Compound  Symmetry  System  measured  Functional  Remark  Result
ordered In0.8Ga0.2As0.6P0.4  Imm2, no. 44  -  -  r2SCAN  -  density of states within about 0.2 eV of the Fermi level 0.525 states/eV per atom
NaAgBaFeV2O8  P3m1, no. 156  biaxially strained by +1% in the (0001) plane  -  HSE06  -  volume 13.3 Å³ per atom
HfMoSiC3  P3m1, no. 156  -  -  r2SCAN  -  formation energy -0.01 eV per atom
NaCl-type yttrium monoarsenide  -  -  -  r2SCAN  -  Poisson's ratio (Hill average) 0.215; longitudinal speed of sound in a polycrystal 5.369 km/s; transverse speed of sound in a polycrystal 3.234 km/s; elastic Debye temperature 365.5 K
Zr5S4  I4/m, no. 87  biaxially strained by -0.75% in the (001) plane  -  r2SCAN-L  -  density of states within about 0.2 eV of the Fermi level 0.705 states/eV per atom
silver aluminum disulfide  Pna2_1, no. 33  -  -  optB88-vdW  doubtful  hole mass (harmonic mean over directions) 0.989 m_e
Sr4PBiO  I4mm, no. 107  -  -  vdW-DF-cx  -  formation energy -1.74 eV per atom
Sn3SeTe2  P-3m1, no. 164  with the lattice vectors of Ge3SeTe2  -  r2SCAN  -  mean distance to the nearest neighbour 2.903 Å; mean distance from the Sn site to its 6 nearest neighbours 2.927 Å
Cs3PoF  Pm-3m, no. 221  -  -  PBEsol  without LO-TO splitting  highest zone-center phonon 150 cm⁻¹
SrCF  C2/m, no. 12  -  -  HSE06  -  theoretical smallest direct gap 5.206 eV; shear modulus (Hill average) 17.70 GPa; Young's modulus (Hill average) 47.95 GPa; Poisson's ratio (Hill average) 0.355; longitudinal speed of sound in a polycrystal 4.626 km/s; transverse speed of sound in a polycrystal 2.194 km/s
Ba4SiBr4  C2/m, no. 12  -  -  PET-MAD-S 1.6 (machine-learned potential)  -  formation energy -1.96 eV per atom
IrRh2Pt12  I4/m  at 20 GPa  -  PBEsol  doubtful  refractive index at 589 nm 2.085
V6Ni3Pt  Amm2, no. 38  external pressure of 8 GPa  -  r2SCAN  -  density of states within about 0.2 eV of the Fermi level 0.893 states/eV per atom
Cu2RhCl6  R-3, no. 148  -  -  rVV10  -  volume 21.3 Å³ per atom
B19 TiPt  -  -  TiPt (Pm-3m): volume 16.26 Å³/atom (diffraction)  PBEsol  -  volume 15.1 Å³ per atom
Ca3Hf2S7  I4/mmm, no. 139  -  -  SCAN+rVV10  -  hole mass (harmonic mean over directions) 0.667 m_e